Calculated properties

TiTa2C3 (Immm), on the lattice of HfTa2C3 by SevenNet-0 (machine-learned potential) (remark: without LO-TO splitting) → highest phonon wavenumber at q = 0 (without LO–TO splitting) 530 cm-1
AsNS2F6 (C2/m), at 1.5 GPa by optB88-vdW → frequency of the lowest Γ-point optical mode (negative values denote imaginary frequencies) 78.72 cm-1
AuZnAl4 (I41/amd), on the lattice of NiZnAl4 by PBEsol → density of states N(E) averaged over approximately EF ± 0.4 eV 0.213 states/eV per atom
α-tellurium dioxide, -1.2% uniaxial strain along [100] by HSE06 → calculated band-gap energy 4.16 eV; vs observed: unstrained TeO2 (P41212): optical gap = 3.5 eV
Ti3NbCN3 (Pmm2) by SevenNet-l3i5 (machine-learned potential) → atomic volume 10.1 A^3/atom
K2NaTaO8 (I-42m) by AM05 (remark: without LO-TO splitting) → highest phonon wavenumber at q = 0 (without LO–TO splitting) 883 cm-1
NaCu3S2 (P-3m1) by PET-OMAD-S (machine-learned potential) (remark: without LO-TO splitting) → highest phonon wavenumber at q = 0 (without LO–TO splitting) 435 cm-1
C16 Zr2Ni (I4/mcm) by PBEsol → density of states N(E) averaged over approximately EF ± 0.2 eV 1.035 states/eV per atom
AgAl2B6 (P6/mmm) by PET-OMat-S (machine-learned potential) → ΔHf 0.20 eV atom⁻¹
Ba2Ca2P2O (I4/mmm) by PET-OMAD-S (machine-learned potential) → G_Hill 31.07 GPa, aggregate Young's modulus Y (VRH) 77.11 GPa, c11 104.7 GPa, c12 35.76 GPa, c13 20.94 GPa, c33 86.75 GPa
bismuthinite (bismuth trisulfide) (Pnma) by optB86b-vdW (remark: doubtful: it includes the strain energy of another functional's geometry) → ΔHf -0.52 eV atom⁻¹; vs observed: formation enthalpy = -143.1 kJ/mol (bismuthinite)
AuZn2Ga (R3m) by r²SCAN+SOC → density of states N(E) averaged over approximately EF ± 0.2 eV 0.282 states/eV per atom
NaLiCdTiO4 (I-4), +1.5% biaxial strain in the (001) plane by r²SCAN → frequency of the lowest Γ-point optical mode (negative values denote imaginary frequencies) 137.7 cm-1, direction-averaged optical dielectric constant 3.384, direction-averaged n(0) 1.840, optical birefringence (extraordinary minus ordinary) 0.041
LaH2Br (R-3m), at 6 GPa by r²SCAN+D3(BJ)-ATM → calculated smallest direct gap 3.250 eV
fluorite-type barium bromide (Fm-3m) by HSE06 → calculated band-gap energy 5.73 eV
Ba3In2O6 (I4/mmm), +1% uniaxial strain along [110] by PBEsol → atomic volume 17.1 A^3/atom; vs observed: unstrained Ba3In2O6 (I4/mmm): volume = 17.29 Å³/atom (diffraction)